- CoHf2Ni6(001) slab (C2/m), 11.9 Å thick layer: HISS theoretical band gap 0.00 eV
- BiK4S4Sb3Se4 (Cm): HSE06 theoretical band gap 1.44 eV
- MoSeTe (Pnnm), 2D sheet, 1 layer thick: r²SCAN+D3(BJ) theoretical band gap 1.35 eV
- B3CV3 (Cmcm): HSE06 theoretical band gap 0.00 eV
- Zr4TeS7 (Cm): r²SCAN+D3(BJ) (remark: doubtful: the gap is so narrow that the bands may be crossed or inverted) theoretical band gap 0.08 eV
- La3NiSn (P63/mmc): HISS theoretical band gap 0.00 eV
- GaRh2V(110) slab (P4/mmm), 7.9 Å thick layer: LDA theoretical band gap 0.00 eV
- Al2Ir3Mo(110) slab (P4/mmm), 12.2 Å thick layer: HSE06 theoretical band gap 0.00 eV
- Bi2Ca3Sb(10-10) slab (P63/mcm), 14.3 Å thick layer: r²SCAN+SOC theoretical band gap 0.00 eV
- FeCoPtNi (I-4m2), (100) surface, 7.3 Å film: PBEsol theoretical band gap 0.00 eV
- Fr2PdH6 (Fm-3m): HISS+SOC theoretical band gap 4.67 eV
- GaPt3, (101) thin film, thickness t ≈ 9 Å: HSE06 theoretical band gap 0.00 eV
- Hf2RhRu (P4/mmm): HSE06 theoretical band gap 0.00 eV
- BaRuY3(10-10) slab (P63/mmc), 6.7 Å thick layer: PBEsol theoretical band gap 0.00 eV
- GeNi5S2 (I4/mmm): HISS theoretical band gap 0.00 eV
- Bi3PS3(010) slab (P21/m), 6.1 Å thick layer: HSE06 theoretical band gap 0.00 eV
- Mg8SbAs3N2 (Amm2): HSE06 theoretical band gap 0.00 eV
- BaGa2Pd2Y(11-20) slab (P-3m1), 6.8 Å thick layer: HISS theoretical band gap 0.00 eV
- In2GaAsSb2 (I-4m2), (100) surface, 8.8 Å film: HISS+SOC theoretical band gap 1.30 eV
- Hg3MgSeTe3(11-20) slab (R3m), 9.1 Å thick layer: HSE06 theoretical band gap 1.64 eV
- Cs3RbSSe4Te (Cm): WC theoretical band gap 0.86 eV
- AlN2Y (P4/mmm): HSE06 theoretical band gap 1.55 eV
- MoTa (P4/nmm): HSE06 theoretical band gap 0.00 eV
- BiNbO4 (Cmc21): HSE06 theoretical band gap 3.74 eV; vs measured: BiNbO4 (Pnna): optical gap 3.08 eV (at an unstated temperature, by diffuse reflectance, on a polycrystal)